ScPb2TaO6 (Pmm2) was studied in DFT-PBEsol, where its formation energy equals -2.43 eV per atom.
orthorhombic Mg₃SnO₄ (Cmmm, orthorhombic) was studied in HSE06@PBE, where its calculated smallest direct gap equals 1.898 eV.
A sheet of La2GeBr2 (+0.8% biaxial strain in its plane) was studied in DFT (LDA), where its ionization potential equals 4.83 eV.
cubic germanium tetrabromide (P4̄3m, cubic) was studied in PET-OMat-S+D3(BJ) (machine-learned potential), where its volume equals 36.1 Å³ per atom. Measurements on GeBr4 (P21/c) find a volume of 34.68 Å³/atom (93 K, diffraction).
Within PET-OMat-S (machine-learned potential), monoclinic Pt₂Ni₂GeSi₃ (Pm, monoclinic) (remark: without LO-TO splitting) is found to have a highest zone-center phonon frequency of 382 cm⁻¹.
Within DFT (LDA), trigonal As₃Ga₃N₄Sb₂ (P3m1, trigonal) (1 GPa) is found to have a density of states within about 0.4 eV of the Fermi level of 0.326 states/eV per atom.
hexagonal CrVAs₂Cl₂ (P6̄m2, hexagonal) (uniaxial strain ε = +1% along [112̄0]) was studied in rev-vdW-DF2 (remark: doubtful), where its density of states within about 0.4 eV of the Fermi level equals 0.559 states/eV per atom, its largest spin moment on one atom equals 0.707 μB and its energy relative to the unstrained cell equals -4.031 meV/atom.
Within PBEsol+U, triclinic SrV₂P₄O₁₄ (P1̄, triclinic) is found to have a largest spin moment on one atom of 1.511 μB.